Computed values

DFT (PBEsol) predicts that Pb2Cd2S3Te (Pm) (+1.5% uniaxial strain along [010]) (remark: without LO-TO splitting) has a top optical phonon of 290 cm-1.
evGW@r2SCAN gives CsGaPH (#156) a calculated smallest direct gap of 2.910 eV.
PET-MAD-S 1.6 (machine-learned potential) predicts that Mg2CdZnSe4 (#160) has a volume of 26.0 Å³/atom.
PBEsol+DMFT predicts that NbS2 (R-3m) has a largest lasting moment of a d shell in the paramagnet of 0.166 μB, a largest instantaneous moment of a d shell of 1.675 μB and a mass enhancement of the quasiparticles of 1.118.
PET-MAD-S 1.6 (machine-learned potential) gives θ-TaN ((10-10) plane strained biaxially by +0.75%) (remark: without LO-TO splitting) a top optical phonon of 490 cm-1.
DFT (PBEsol) predicts that LuCoIrGe2 (#119) ((001) plane strained biaxially by +1.5%) has a volume of 16.3 Å³/atom.
r2SCAN meta-GGA gives MgMn2O8 (#164) a calculated smallest direct gap of 2.001 eV.
HSE06 hybrid DFT gives Y2C (#194) (remark: doubtful: it includes the strain energy of another functional's geometry) an energy relative to the R-3m structure of 40.91 meV/atom.
r2SCAN meta-GGA gives SrCaPt2Ga (#44) ((010) plane strained biaxially by -0.5%) a density of states within about 0.2 eV of the Fermi level of 0.361 states/eV per atom, an energy relative to the unstrained cell of 0.579 meV/atom and a mean in-plane stress, positive in tension of -0.768 GPa.
DFT (PBEsol) predicts that Al2Ga2P2AsSb (#25) has a longitudinal speed of sound in a polycrystal of 5.547 km/s, a transverse speed of sound in a polycrystal of 3.156 km/s and an elastic Debye temperature of 368.0 K.
HSE06 hybrid DFT predicts that brookite (TiO2) has a calculated band gap of 3.89 eV. Measurements on it find a band gap of 3.0 eV (brookite).
PET-OMat-S (machine-learned potential) gives Hg5Zn2S7 (#119) a volume of 24.9 Å³/atom.
DFT-LDA gives Ge7C (#8) a volume of 18.9 Å³/atom.
r2SCAN meta-GGA predicts that Na2CdSnTe4 (I-4) has a density of 4.260 g/cm³, a mean distance to the nearest neighbour of 2.859 Å, a lattice constant a of 7.236 Å, a lattice constant c of 11.73 Å and a mean distance from the Te site to its 4 nearest neighbours of 2.956 Å.
PET-OMAD-S+D3(BJ) (machine-learned potential) gives GaAlTeS (#156) (remark: without LO-TO splitting) a top optical phonon of 405 cm-1.
DFT (PBEsol) gives BeZn4Se5 (#82) (remark: without LO-TO splitting) a top optical phonon of 470 cm-1.
r2SCAN+rVV10 predicts that wolframite-type MgMoO4 (P2/c) (-3.6% biaxial strain in the (001) plane) has an energy relative to the unstrained cell of 25.00 meV/atom and a mean in-plane stress, positive in tension of -10.92 GPa.
DFT (PBEsol) gives Nb3B4 (Immm) an electron-phonon coupling constant λ of 0.319 and an electrons' mean free path at 300 K of 12.14 nm.
DFT (PBEsol) gives AgInSe2 (#166) ((11-20) biaxial strain, ε∥ = +1.5%, ε⊥ = 0) (remark: without LO-TO splitting) a top optical phonon of 158 cm-1. Experimentally, unstrained AgInSe2 (I-42d) has a highest zone-centre phonon of 219 cm⁻¹ (single crystal, polarised far-infrared reflectivity at room temperature).
SevenNet-0 (machine-learned potential) gives RuRh2Zn (I-4m2) an elastic constant C11 of 221.2 GPa, an elastic constant C12 of 239.4 GPa, an elastic constant C13 of 191.2 GPa, an elastic constant C33 of 241.9 GPa and an elastic constant C44 of 24.50 GPa.
r2SCAN+SOC predicts that Mg4ZnSn (#123) has a density of states within about 0.2 eV of the Fermi level of 0.328 states/eV per atom.
SCAN predicts that CsRb2Au3P2 (#166) has an energy of formation of -0.66 eV/atom.
r2SCAN meta-GGA predicts that CuAlTe2 (#122) has a lowest optical phonon at the zone centre (negative if imaginary) of 61.20 cm⁻¹, a mean lattice thermal conductivity at 300 K of 10.14 W/(m K), a lattice thermal conductivity across the c axis at 300 K of 10.03 W/(m K), a lattice thermal conductivity along the c axis at 300 K of 10.36 W/(m K) and a mean lattice thermal conductivity at 300 K with a single isotope of each element of 10.39 W/(m K). Experiment gives it a thermal conductivity of 0.032 W/(cm K) (chalcopyrite) and a thermal conductivity of 0.0325 W/(cm K) (chalcopyrite).
B3LYP predicts that KLi2P (#160) has a calculated smallest direct gap of 1.538 eV.